First-principles data

Q: What does DFT (r2SCAN) give for rhombohedral CsClF6 (space group R-3m)?
A: The gap slope with pressure is -90.7 meV/GPa, the calculated gap slope with log volume is 1.19 eV, the calculated least direct gap slope with log volume is 0.57 eV and the hydrostatic bulk modulus is 13.2 GPa.

Task: estimate the DFT (r2SCAN) result for NaSeH (space group R3m).
Answer: gap slope with pressure 121 meV/GPa, calculated gap slope with log volume -2.43 eV, calculated least direct gap slope with log volume -2.43 eV and hydrostatic bulk modulus 20.0 GPa

Task: estimate the r2SCAN+U result for monoclinic Ni3VO4(AsO4) (space group C2/m).
Answer: gap slope with pressure -8.1 meV/GPa, calculated gap slope with log volume 1.19 eV, calculated least direct gap slope with log volume 0.75 eV, log moment slope with log volume 0.05 and hydrostatic bulk modulus 147 GPa

Task: estimate the r2SCAN+rVV10 result for monoclinic Ba3Si2P4 (space group C2/c).
Answer: gap slope with pressure -72.9 meV/GPa, calculated gap slope with log volume 3.25 eV, calculated least direct gap slope with log volume 3.14 eV and hydrostatic bulk modulus 44.6 GPa

Task: estimate the r2SCAN+rVV10 result for tetragonal MgGa2Se4 (space group P-42m).
Answer: gap slope with pressure 69.3 meV/GPa, calculated gap slope with log volume -3.08 eV, calculated least direct gap slope with log volume -3.04 eV and hydrostatic bulk modulus 44.5 GPa

Q: What does DFT (r2SCAN) give for cubic PdP2 (space group Pa-3)?
A: The gap slope with pressure is 27.8 meV/GPa, the calculated gap slope with log volume is -4.23 eV, the calculated least direct gap slope with log volume is -2.99 eV and the hydrostatic bulk modulus is 152 GPa.

Q: What does r2SCAN+rVV10 give for triclinic C8H10N4O5 (space group P-1)?
A: The gap slope with pressure is 51.2 meV/GPa, the calculated gap slope with log volume is -0.95 eV, the calculated least direct gap slope with log volume is -1.08 eV and the hydrostatic bulk modulus is 18.5 GPa.

Q: What does DFT (r2SCAN) give for orthorhombic LiGe3P3 (space group Pmc21)?
A: The gap slope with pressure is -41.8 meV/GPa, the calculated gap slope with log volume is 1.47 eV, the calculated least direct gap slope with log volume is 1.85 eV and the hydrostatic bulk modulus is 35.1 GPa.

Q: What does DFT (r2SCAN) give for tetragonal AgCu2PSe4 (space group I-42m)?
A: The gap slope with pressure is 49.7 meV/GPa, the calculated gap slope with log volume is -3.26 eV, the calculated least direct gap slope with log volume is -3.26 eV and the hydrostatic bulk modulus is 65.5 GPa.

Task: estimate the DFT (r2SCAN) result for CaMoO4 (space group I41/amd).
Answer: gap slope with pressure -0.6 meV/GPa, calculated gap slope with log volume 0.05 eV, calculated least direct gap slope with log volume 0.05 eV and hydrostatic bulk modulus 79.7 GPa
Experiment gives CaMoO4 (I41/a) a bulk modulus of 82 GPa (high-pressure X-ray diffraction).

Task: estimate the DFT (r2SCAN) result for orthorhombic BaTi4N6 (space group Cmcm).
Answer: gap slope with pressure -13.9 meV/GPa, calculated gap slope with log volume 2.83 eV, calculated least direct gap slope with log volume 2.04 eV and hydrostatic bulk modulus 203 GPa

Task: estimate the r2SCAN+rVV10 result for orthorhombic CrSbTe3 (space group Pnma).
Answer: gap slope with pressure -52.9 meV/GPa, calculated gap slope with log volume 1.72 eV, calculated least direct gap slope with log volume 0.78 eV, log moment slope with log volume 0.38 and hydrostatic bulk modulus 32.5 GPa